Computed values

Q: What does r2SCAN give for HfRuSi in Pnma?
A: The density ρ is 10.84 g/cm3, the average nearest-neighbour interatomic distance is 2.550 Å, the lattice parameter a is 6.396 Å, the lattice parameter b is 4.060 Å, the lattice constant c is 7.260 Å and the average Ru-site bond length (12 nearest neighbors) is 2.794 Å.

Task: estimate the r2SCAN result for SrFeOsO6 in P312.
Answer: density ρ 6.066 g/cm3, average nearest-neighbour interatomic distance 1.940 Å, lattice parameter a 5.078 Å, lattice constant c 5.267 Å and Os–neighbour distance averaged over the 6 closest atoms 1.910 Å

Q: What does r2SCAN give for Cs2BaMg2S4 in C2/m?
A: The density ρ is 3.367 g/cm3, the average nearest-neighbour interatomic distance is 2.753 Å, the lattice parameter a is 16.93 Å, the lattice parameter b is 4.322 Å, the lattice constant c is 8.395 Å and the β (conventional cell) is 111.4 deg.

Task: estimate the HSE06 result for Ag2PbGeCl6 in R3.
Answer: density ρ 4.008 g/cm3, average nearest-neighbour interatomic distance 2.533 Å, lattice parameter a 7.198 Å, lattice constant c 19.62 Å and average Ag-site bond length (6 nearest neighbors) 2.888 Å

Task: estimate the r2SCAN+D3(BJ) result for La4Se3OAt4 in Cm.
Answer: density ρ 6.122 g/cm3, average nearest-neighbour interatomic distance 2.896 Å, lattice parameter a 22.29 Å, lattice parameter b 4.907 Å, lattice constant c 8.235 Å and β (conventional cell) 96.83 deg

Q: What does r2SCAN give for InAl2GaN2Sb2 in Pm?
A: The density ρ is 5.382 g/cm3, the average nearest-neighbour interatomic distance is 2.159 Å, the lattice parameter a is 6.065 Å, the lattice parameter b is 3.866 Å, the lattice constant c is 6.713 Å and the β (conventional cell) is 90.89 deg.

Task: estimate the r2SCAN result for Heusler TiNi2Ga in Fm-3m.
Answer: density ρ 7.866 g/cm3, average nearest-neighbour interatomic distance 2.526 Å, lattice parameter a 5.833 Å and average Ti-site bond length (8 nearest neighbors) 2.526 Å
In the lab, TiNi2Ga (Fm-3m) shows a = 5.88 Å (diffraction).

Task: estimate the r2SCAN result for SrCaNCl in P-6m2.
Answer: density ρ 3.509 g/cm3, average nearest-neighbour interatomic distance 2.644 Å, lattice parameter a 3.756 Å, lattice constant c 13.72 Å and shortest interatomic distance involving Ca 2.479 Å

Q: What does r2SCAN give for HInO2 in R3m?
A: The density ρ is 5.516 g/cm3, the average nearest-neighbour interatomic distance is 1.430 Å, the lattice parameter a is 3.325 Å, the lattice constant c is 13.95 Å and the average In-site bond length (6 nearest neighbors) is 2.192 Å.
As measured, HInO2 (Pmn21) has a density of 6.25 g/cm³ (X-ray density).

Task: estimate the r2SCAN result for ScGa2Cu3O6 in C2/m.
Answer: density ρ 5.630 g/cm3, average nearest-neighbour interatomic distance 1.894 Å, lattice parameter a 5.293 Å, lattice parameter b 9.165 Å, lattice constant c 5.994 Å and β (conventional cell) 107.1 deg

Q: What does r2SCAN give for ScAg5 in F-43m?
A: The density ρ is 8.677 g/cm3, the average nearest-neighbour interatomic distance is 2.857 Å, the lattice parameter a is 7.647 Å and the mean distance between the Ag site and its first-shell neighbors is 2.904 Å.

Q: What does r2SCAN give for AlIn3AsBi3 in Pmm2?
A: The density ρ is 6.554 g/cm3, the average nearest-neighbour interatomic distance is 2.727 Å, the lattice parameter a is 4.552 Å, the lattice parameter b is 9.229 Å, the lattice constant c is 6.473 Å and the Al–neighbour distance averaged over the 4 closest atoms is 2.672 Å.

Task: estimate the r2SCAN result for Cu2CdSnSTe3 in Cm.
Answer: density ρ 5.780 g/cm3, average nearest-neighbour interatomic distance 2.471 Å, lattice parameter a 8.594 Å, lattice parameter b 8.616 Å, lattice constant c 7.340 Å and β (conventional cell) 125.2 deg

Task: estimate the r2SCAN result for K2CdCl2Br2 in I4/mmm.
Answer: density ρ 3.150 g/cm3, average nearest-neighbour interatomic distance 2.830 Å, lattice parameter a 5.203 Å, lattice constant c 16.41 Å and average K-site bond length (9 nearest neighbors) 3.530 Å

Q: What does r2SCAN give for V3Cu4 in P6/mmm?
A: The density ρ is 7.672 g/cm3, the average nearest-neighbour interatomic distance is 2.396 Å, the lattice parameter a is 4.607 Å, the lattice constant c is 4.793 Å and the mean distance between the Cu site and its first-shell neighbors is 2.747 Å.

Q: What does PBEsol give for BaFeO3 in Pm-3m (-2.25% biaxial strain in the (001) plane)?
A: The density ρ is 7.012 g/cm3, the average nearest-neighbour interatomic distance is 2.072 Å, the shortest O–neighbor distance in the first coordination shell is 1.899 Å, the longest O bond length in the first coordination shell is 1.981 Å and the strain perpendicular to the (001) plane is 1.976 %.
In the lab, unstrained BaFeO3 (perovskite type) shows a density of 6.303 g/cm³ (X-ray cell volume).

Task: estimate the r2SCAN result for LiNO2 in Imm2.
Answer: density ρ 2.213 g/cm3, average nearest-neighbour interatomic distance 1.495 Å, lattice parameter a 3.130 Å, lattice parameter b 5.052 Å, lattice constant c 5.025 Å and average Li-site bond length (7 nearest neighbors) 2.240 Å

Q: What does PBEsol give for TaNi2In in Fm-3m?
A: The density ρ is 12.09 g/cm3, the average nearest-neighbour interatomic distance is 2.641 Å, the lattice parameter a is 6.100 Å and the average In-site bond length (8 nearest neighbors) is 2.641 Å.

Q: What does r2SCAN give for ZrTiHf2O8 in Immm?
A: The density ρ is 7.182 g/cm3, the average nearest-neighbour interatomic distance is 2.017 Å, the lattice parameter a is 6.326 Å, the lattice parameter b is 6.751 Å, the lattice constant c is 6.758 Å and the average Hf-site bond length (6 nearest neighbors) is 2.074 Å.

Q: What does r2SCAN give for NaMg4Sb3 in R-3m?
A: The density ρ is 3.570 g/cm3, the average nearest-neighbour interatomic distance is 2.865 Å, the lattice parameter a is 4.706 Å, the lattice constant c is 35.33 Å and the average Na-site bond length (6 nearest neighbors) is 3.344 Å.

Q: What does r2SCAN give for La3Rh2In3 in P-62m?
A: The density ρ is 7.817 g/cm3, the average nearest-neighbour interatomic distance is 3.034 Å, the lattice parameter a is 7.711 Å, the lattice constant c is 3.989 Å and the average La-site bond length (12 nearest neighbors) is 3.385 Å.

Task: estimate the r2SCAN result for Pb3SnS4 in R-3m.
Answer: density ρ 6.900 g/cm3, average nearest-neighbour interatomic distance 2.958 Å, lattice parameter a 4.196 Å, lattice constant c 41.12 Å and average S-site bond length (6 nearest neighbors) 2.968 Å

Task: estimate the r2SCAN result for Hf3ZrZn2N2 in Cm.
Answer: density ρ 10.50 g/cm3, average nearest-neighbour interatomic distance 2.383 Å, lattice parameter a 13.84 Å, lattice parameter b 3.236 Å, lattice constant c 5.596 Å and β (conventional cell) 97.46 deg

Q: What does r2SCAN give for Hf6NiGe2 in P-62m?
A: The density ρ is 12.42 g/cm3, the average nearest-neighbour interatomic distance is 2.732 Å, the lattice parameter a is 7.478 Å, the lattice constant c is 3.519 Å and the average Ge-site bond length (9 nearest neighbors) is 2.866 Å.

Q: What does r2SCAN give for CuSiPS in R3m?
A: The density ρ is 3.628 g/cm3, the average nearest-neighbour interatomic distance is 2.160 Å, the lattice parameter a is 3.674 Å, the lattice constant c is 18.16 Å and the average P-site bond length (4 nearest neighbors) is 2.293 Å.

Task: estimate the r2SCAN result for ordered HfTe0.75Se0.25 in C2.
Answer: density ρ 10.84 g/cm3, average nearest-neighbour interatomic distance 2.815 Å, lattice parameter a 5.283 Å, lattice parameter b 12.92 Å, lattice constant c 5.279 Å and β (conventional cell) 90.03 deg

Task: estimate the r2SCAN result for Ti2MoSn in Ama2.
Answer: density ρ 7.492 g/cm3, average nearest-neighbour interatomic distance 2.619 Å, lattice parameter a 5.209 Å, lattice parameter b 7.198 Å, lattice constant c 7.338 Å and average Mo-site bond length (14 nearest neighbors) 2.998 Å

Q: What does r2SCAN give for Ba2MnO3 in Immm?
A: The density ρ is 6.083 g/cm3, the average nearest-neighbour interatomic distance is 2.214 Å, the lattice parameter a is 3.902 Å, the lattice parameter b is 3.998 Å, the lattice constant c is 13.21 Å and the average Ba-site bond length (7 nearest neighbors) is 2.772 Å.

Q: What does r2SCAN give for MgZnS2 in I-42d?
A: The density ρ is 3.026 g/cm3, the average nearest-neighbour interatomic distance is 2.370 Å, the lattice parameter a is 5.538 Å, the lattice constant c is 11.01 Å and the Mg–neighbour distance averaged over the 4 closest atoms is 2.443 Å.

Task: estimate the r2SCAN result for Ti2Al in Cmcm.
Answer: density ρ 4.123 g/cm3, average nearest-neighbour interatomic distance 2.792 Å, lattice parameter a 3.866 Å, lattice parameter b 12.70 Å, lattice constant c 4.027 Å and mean distance between the Ti site and its first-shell neighbors 2.938 Å

Q: What does r2SCAN give for Zr2VC3 in P-3m1?
A: The density ρ is 6.415 g/cm3, the average nearest-neighbour interatomic distance is 2.244 Å, the lattice parameter a is 3.210 Å, the lattice constant c is 7.816 Å and the average Zr-site bond length (6 nearest neighbors) is 2.314 Å.

Task: estimate the r2SCAN result for ScHf2Pt3 in P4/mmm.
Answer: density ρ 14.99 g/cm3, average nearest-neighbour interatomic distance 2.840 Å, lattice parameter a 3.317 Å, lattice constant c 9.940 Å and average Pt-site bond length (14 nearest neighbors) 3.062 Å